Calculated properties

Within PET-OMAD-S (machine-learned potential), a (001) slab of orthorhombic Pd2Ga [Pnma] (thickness t = 3.9 Å) is found to have a specific surface energy of 1.61 J/m². Within r2SCAN, a nanosheet of Sn3S2Se4 is found to have an E_vac − E_VBM of 6.46 eV. Within HSE06, neutral Va_{In} in trigonal InSb [P3m1] (periodic cell with 36 atoms) (remark: doubtful: the step to a band edge, which was taken from another method's bands, may not hold here) is found to have a calculated E_LUMO − E_HOMO of 0.000 eV. Within PBEsol, a neutral Ga-on-Li antisite (next to 7 Ga and 7 Li) in Li3Ga2 [R-3m] (35-atom cell) is found to have an average outward movement of the atoms coordinating the defect site of 0.013 Å and a max. displacement of host atoms of 0.148 Å. Neutral Va_{Ni} in half-Heusler LuNiSb (periodic cell with 24 atoms) was studied in r2SCAN, where its average outward movement of the atoms coordinating the defect site equals -0.034 Å and its max. displacement of host atoms equals 0.128 Å. Within PBE, neutral Va_{Br} in tetragonal SrHBr [P4/nmm] (periodic cell with 24 atoms) is found to have a net spin magnetisation per cell of 1 Bohr magnetons and a largest on-site spin moment of 0.021 Bohr magnetons. zinc-blende ZnS was studied in SCAN, where its calculated band gap E_g equals 2.49 eV. As measured, it has a band gap of 3.67 eV (cubic, 298 K). N substituting for O (next to 2 Ga and 2 In) in InGaO3 [R32] (16.7% N) was studied in PBE0@PBE, where its calculated E_LUMO − E_HOMO equals 2.079 eV, its net spin magnetisation per cell equals 1 Bohr magnetons and its largest on-site spin moment equals 0.261 Bohr magnetons. Within PBE, a (001) slab of monoclinic FeNiSi2 [P21] (thickness t = 8.9 Å) (remark: doubtful) is found to have an avg. NN distance r_NN of 2.282 Å, a height difference between the highest and lowest nuclei in the film of 8.145 Å and a separation of the closest pair of atoms of 2.234 Å. Within AM05, cubic B4Sb3As [P-43m] is found to have a cell volume per atom of 16.8 Å3/atom. delafossite InCuO2 [R-3m] was studied in HSE06+D3(BJ), where its calculated E_g (direct) equals 2.469 eV. Within AM05, P_{Se} (next to 4 Hg) in trigonal HgZn2S2Se [P3m1] (on 1 of 6 sublattice sites) (remark: doubtful: it includes the strain energy of another functional's geometry) is found to have a substitution energy E_sub of 0.38 eV. cubic MoCo3 [Pm-3m] was studied in PBEsol, where its heat of formation equals -0.05 eV atom⁻¹. Experiment gives MoCo3 (P63/mmc) a formation enthalpy of -21.2 kJ/mol (298 K, solid-electrolyte emf data). A nanosheet of B4PN3 was studied in GFN1-xTB (tight binding) (remark: doubtful: the cell and its end members may not have kept one structure), where its mixing energy relative to isostructural BN and BP sheets equals 342.1 meV/atom. Hf_{Ta} in orthorhombic TaRe [Cmmm] (on 1 of 16 sublattice sites) was studied in r2SCAN, where its substitution energy E_sub equals 0.15 eV. A (11-20) slab of rhombohedral GaAlO3 [R3m] (thickness t = 6.2 Å) was studied in TPSS (remark: doubtful: it includes the strain energy of another functional's geometry), where its specific surface energy equals 1.38 J/m². Neutral K_{i} in rhombohedral K2HCl [R-3m] (periodic cell with 28 atoms) was studied in PBE (remark: doubtful: the moment doesn't fit the electron count, so bands are partly filled on this k-mesh), where its net spin magnetisation per cell equals 0.749 Bohr magnetons and its largest on-site spin moment equals 0.019 Bohr magnetons. A nanosheet of alpha-Bi2Se3 (thickness of 3 layers) was studied in rev-vdW-DF2, where its electron affinity (EA) equals 5.35 eV. Within LDA, orthorhombic TiNbMo2 [Imm2] is found to have a cell volume per atom of 15.7 Å3/atom. Within revPBE, a (11-20) slab of trigonal InGaAlAs3 [P3m1] (thickness t = 4.1 Å) is found to have an E_vac − E_VBM of 5.14 eV. Within r2SCAN, Mg substituting for Sn in Si3Ge2Sn [P3m1] (1 in 4) is found to have an a-axis lattice constant of 3.986 Å, a cell parameter along the c axis of 10.05 Å, an average distance from the dopant site to its 4 nearest neighbors of 2.575 Å and a volumetric strain based on volume per atom of -0.686 %. Within r2SCAN, Al_{Ga} in hexagonal LaPt3Ga2 [P6/mmm] (25% Al doping) (remark: doubtful) is found to have an electronic DOS in a window of about ±0.4 eV centered on the Fermi energy of 0.425 states/eV per atom. Within PBE, a (11-20) slab of trigonal NiAuSn2 [P-3m1] (thickness t = 6.3 Å) is found to have a specific surface energy of 0.83 J/m². Neutral F_{i} in zinc-blende InP (32-atom simulation cell, P-rich chemical potentials) was studied in PBE, where its defect formation energy equals -1.88 eV. Cl_{Se} (site 2 of 3) in monoclinic ordered WS0.5Se1.5 [C2/m] (16.7% Cl doping) was studied in LDA (remark: doubtful), where its net spin magnetisation per cell equals 0.000 Bohr magnetons and its largest on-site spin moment equals 0.000 Bohr magnetons. Within optB88-vdW, a (0001) slab of trigonal SnO2 [P3221] (thickness t = 8.5 Å) is found to have an electron affinity (EA) of 5.75 eV. In the lab, SnO2 (P42/mnm) shows an electron affinity of 5 eV. FeCo2Ni [P4/mmm] was studied in PBEsol, where its largest on-site spin moment equals 2.630 Bohr magnetons, its G_VRH equals 103.8 GPa, its isotropic Young's modulus in the Voigt–Reuss–Hill (VRH) scheme equals 269.7 GPa, its elastic stiffness c11 equals 299.8 GPa, its elastic stiffness c12 equals 193.3 GPa and its elastic stiffness c13 equals 185.7 GPa. A (100) slab of tetragonal ordered Sn0.5Si0.5O2 [P-421m] (thickness t = 4.5 Å) was studied in PBE, where its calculated E_g (direct) equals 2.655 eV. tetragonal Fe6PtGe [P4/mmm] was studied in r2SCAN, where its calculated band gap E_g equals 0.00 eV. Neutral O_{i} in trigonal HfWC [P3m1] (periodic cell with 27 atoms) was studied in PBEsol (remark: doubtful: the average over energy may be far from the value at the Fermi level itself, and can even change the other way), where its electronic DOS in a window of about ±0.4 eV centered on the Fermi energy equals 0.419 states/eV per atom. InBNP [R3m] was studied in PBE, where its a-axis lattice constant equals 3.391 Å and its cell parameter along the c axis equals 17.00 Å. La2YScO6 [R3] was studied in AM05, where its calculated band gap E_g equals 4.40 eV.